When Ca3Hg2As2P2 (space group Cm) is calculated with DFT-HSE06, the atomic volume is 23.3 Å³ per atom.
We ran DFT-HSE06 on alpha-sodium monouranate and found that its atomic volume is 14.0 Å³ per atom. When Na2UO4 (Pccn) is measured, the volume is 14.49 Å³/atom (diffraction).
We ran DFT-PBEsol on Ni7Li3Cu2 (space group Pmm2) and found that its atomic volume is 10.8 Å³ per atom.
When ordered In0.5Ga1.5Te5 (space group Cm) is calculated with rev-vdW-DF2, the atomic volume is 32.9 Å³ per atom.
When Au5Cu2 (space group C2/c) is calculated with DFT-r2SCAN, the atomic volume is 16.0 Å³ per atom.
We ran DFT-HSE06 on CsKSiH6 (space group F-43m) and found that its atomic volume is 15.6 Å³ per atom.
When ZrTi3Fe4H4 (space group Fmm2) is calculated with SOGGA11, the atomic volume is 10.3 Å³ per atom.
We ran DFT-r2SCAN on Ti3Nb2Ru5 (space group P4/mmm) and found that its atomic volume is 14.9 Å³ per atom.
When Be6NiO8 (space group Fm-3m) is calculated with DFT-HSE06, the atomic volume is 6.6 Å³ per atom.
We ran PET-OMat-S (machine-learned potential) on In2AlN3 (space group P-3m1) and found that its atomic volume is 11.5 Å³ per atom.
When Sc2SbS (space group Pnma) is calculated with DFT-PBEsol, the atomic volume is 21.3 Å³ per atom.
When Ti5O2 (space group C2/c) is calculated with MACE-MPA-0 (machine-learned potential), the atomic volume is 13.0 Å³ per atom.
When Ta4CoAl (space group P4/mcc) is calculated with r2SCAN+rVV10, the atomic volume is 16.2 Å³ per atom.
We ran r2SCAN+rVV10 on Y2NiF8 (space group C2/m) and found that its atomic volume is 12.8 Å³ per atom.
We ran DFT-r2SCAN on ordered Ba0.5Sr0.5O2 (space group Pmmm) and found that its atomic volume is 16.9 Å³ per atom.
We ran r2SCAN+rVV10 on Pt3TiTeSe7 (space group Cm) and found that its atomic volume is 22.8 Å³ per atom.
We ran DFT-r2SCAN on CsLiTlBi (space group R3m) and found that its atomic volume is 37.8 Å³ per atom.
When Mg4Pd5Au (space group P4/mmm) is calculated with PET-OMat-S (machine-learned potential), the atomic volume is 16.3 Å³ per atom.
We ran HSE12s on V4CuAgGa2 (space group Pm) and found that its atomic volume is 13.9 Å³ per atom.
We ran PET-OMat-S+D3(BJ) (machine-learned potential) on HfZrSe4I4 (space group P1) and found that its atomic volume is 30.7 Å³ per atom.
When NiPd3Al4Pb4 (space group P-43m) is calculated with DFT-r2SCAN, the atomic volume is 20.5 Å³ per atom.
We ran DFT-PBEsol on InGaAl2B2Sb6 (space group P1) and found that its atomic volume is 25.7 Å³ per atom.
When NbWO5 (space group C2/c) is calculated with DFT-PBEsol, the atomic volume is 12.1 Å³ per atom.
When RhPdZnAl (space group P4mm) is calculated with DFT-PBEsol, the atomic volume is 13.5 Å³ per atom.